Simulation summary

Neutral H at an interstitial site in As3 S1 Sc8 Te4 in R-3m (pure-element reservoirs, 32-atom supercell) was studied in vdW-DF3-opt2 (remark: doubtful: it includes the strain energy of another functional's geometry), where its formation energy E_f equals 0.4 eV.

Al at the Co position (site 2 of 3) in Co3 Ge4 La2 Ru1 in C222 (1 of 9 replaced) was studied in PBEsol (remark: doubtful), where its net spin magnetization integrated over the cell equals 2.543 μ_B.

Within r²SCAN, the In1 La1 Ru1(10-10) surface in P-62m (film 19.3 angstroms in thickness) is found to have a nearest-neighbor distance averaged over all atoms of 2.752 Å, a slab thickness between the outermost nuclei of 18.64 Å and a minimum atomic pair distance r_min of 2.481 Å.

Within HLE16, Cu2 Hf1 Se3 in C2/m is found to have a calculated lowest direct bandgap of 1.122 eV.

Within HSEsol, the Ba1 S3 V1(010) surface in Cmc2_1 (film 11.4 angstroms in thickness) is found to have a maximum site-projected spin moment of 0.927 μ_B.

A neutral Se vacancy defect (site 2 of 4) in S2 Se4 Ti1 Zr2 in P3m1 (pure-element reservoirs, 36-atom supercell) was studied in r²SCAN+D3(BJ), where its formation energy E_f equals 3.8 eV.

Pb at the Al position in Al1 Be1 Ga1 Se4 in I-4 (1 of 8 replaced) was studied in PBEsol (remark: doubtful: the moment doesn't fit the electron count, so bands are partly filled on this k-mesh), where its calculated largest energy gap near the Fermi level equals 0.636 eV and its calculated highest occupied to lowest unoccupied eigenvalue gap equals 0.000 eV.

The (110) surface of Ta2W2VC5 in I4/mmm (4.4 Å film) was studied in PBEsol, where its density of electronic states g(E) within roughly 0.2 eV on either side of the Fermi level equals 0.626 states/eV per atom.

Within r²SCAN+D3(BJ), a sheet of InSbS in Cm (1 layer) is found to have a ΔHf of -0.3 eV/atom.

Within HSE06, the Pd1 Pt1 Sb2(10-10) surface in P-3m1 (film 3.6 angstroms in thickness) is found to have a work function φ of 5.3 eV.

Se at the O position (2-fold site) in Cu1 O3 Si1 in Pmma (1 of 18 replaced) was studied in optPBE-vdW (remark: not the ground state), where its calculated largest energy gap near the Fermi level equals 1.746 eV and its calculated highest occupied to lowest unoccupied eigenvalue gap equals 0.297 eV. Experiment gives undoped Cu1 O3 Si1 (dehydrated dioptase, R-3) a band gap of 3.52 eV (powder, 300 K, UV-VIS reflectance).

Au1 In2 Pd1 in P-3m1 was studied in PBEsol, where its compression modulus equals 100 GPa.

The (010) surface of Y3RhPd2In2Sn in Amm2 (19.7 Å film) was studied in PBEsol, where its work function φ equals 3.6 eV.

A nanosheet of Mo1 S3 Se1 V1 in Cm (N = 2 layers) was studied in rVV10, where its cleavage energy Ecl equals 0.5 J/m^2.

A nanosheet of I3 Ru1 was studied in HSE12 (remark: doubtful), where its E_vac − E_VBM equals 6.3 eV.

Within r²SCAN, the B2 Mo1 Ni1(010) surface in P2_1/m (film 9.1 angstroms in thickness) is found to have a work function φ of 4.9 eV.

Fe1 Sc5 in P-1 was studied in HSE06, where its density of electronic states g(E) within roughly 0.4 eV on either side of the Fermi level equals 0.732 states/eV per atom.

Within HSE06, a (0001) film of MnIr2Al4 (about 13 Å thick (on the ordered crystal's own axes)) is found to have a calculated bandgap of 0.0 eV.

Within revM06, Mg at the Na position (site 2 of 2) in Br6 Ca1 Na2 Sn1 in R3 (1 of 6 replaced) is found to have a calculated highest occupied to lowest unoccupied eigenvalue gap of 3.181 eV, a net spin magnetization integrated over the cell of 1 μ_B and a maximum site-projected spin moment of 0.445 μ_B.

Within DD-RSH-CAM, W at the Y position in hexagonal Y2O3 in P-3m1 (1 of 18 replaced) (remark: doubtful) is found to have a calculated largest energy gap near the Fermi level of 4.339 eV. In the lab, undoped Y2O3 (cubic, Ia-3) shows a band gap of 5.6 eV.

Ni substituting for Cu in ScTiCu4GaAl in P4/mmm (1 in 16) was studied in PET-OMat-S (machine-learned potential), where its substitutional energy equals -0.6 eV.

Within MACE-MPA-0 (machine-learned potential), KNaLiLaI6 in R3 is found to have a polycrystalline shear modulus in the Voigt-Reuss-Hill approximation of 4.91 GPa, a VRH Young's modulus of 13.03 GPa, an elastic stiffness constant C11 of 20.52 GPa, an elastic stiffness constant C12 of 10.13 GPa, an elastic stiffness constant C13 of 8.51 GPa and an elastic stiffness constant C33 of 18.41 GPa.

Within BEEF-vdW, the Ru4 V5 W1(110) surface in P4/mmm (film 4.2 angstroms in thickness) (remark: doubtful: it includes the strain energy of another functional's geometry) is found to have a surface energy γ of 2.5 J/m^2.

A neutral Cr vacancy defect (site 1 of 3) in Cr3 Ga1 V4 in P4/mmm (32 atoms/cell) was studied in r²SCAN+rVV10, where its density of electronic states g(E) within roughly 0.4 eV on either side of the Fermi level equals 0.810 states/eV per atom.

A neutral C vacancy (next to 3 Al and 3 Ta) in Al4Ta2C5 in C2/m (33-atom cell) was studied in HSE06, where its density of electronic states g(E) within roughly 0.4 eV on either side of the Fermi level equals 0.114 states/eV per atom.

The (11-20) surface of In3GaTe4 in R-3m (6.4 Å film) was studied in r²SCAN, where its density of electronic states g(E) within roughly 0.2 eV on either side of the Fermi level equals 0.175 states/eV per atom.

Within r²SCAN, the (11-20) surface of TiAlN2 in R-3m (8.7 Å film) is found to have a surface energy γ of 3.1 J/m^2.

Within HSE06+D3, a nanosheet of Mo1 S1 Te1 in Pmmn (N = 2 layers) is found to have a nearest-neighbor distance averaged over all atoms of 2.483 Å, a vertical distance between the top and bottom atoms of 10.57 Å and an average layer-to-layer distance of 6.887 Å.

Within LDA, the Fe1 Pt1 Rh2(100) surface in I-4m2 (film 7.6 angstroms in thickness) (remark: doubtful: it includes the strain energy of another functional's geometry) is found to have a surface energy γ of 2.8 J/m^2.

Within rVV10, Se substituting for Br in KSrBr3 in R-3 (4.17% Se) is found to have a net spin magnetization integrated over the cell of 1.002 μ_B and a maximum site-projected spin moment of 0.486 μ_B.

Within PBEsol, the (110) surface of Pt3S4Te2 in C2/m (11.3 Å film) is found to have a density of electronic states g(E) within roughly 0.2 eV on either side of the Fermi level of 0.398 states/eV per atom.

Within PBEsol+DMFT, Al1 O5 Sc1 Ti1 in Cmc2_1 is found to have a maximum long-time d-shell magnetic moment in the paramagnetic phase of 0.000 μ_B and an instantaneous d-shell moment (maximum over sites) of 1.171 μ_B.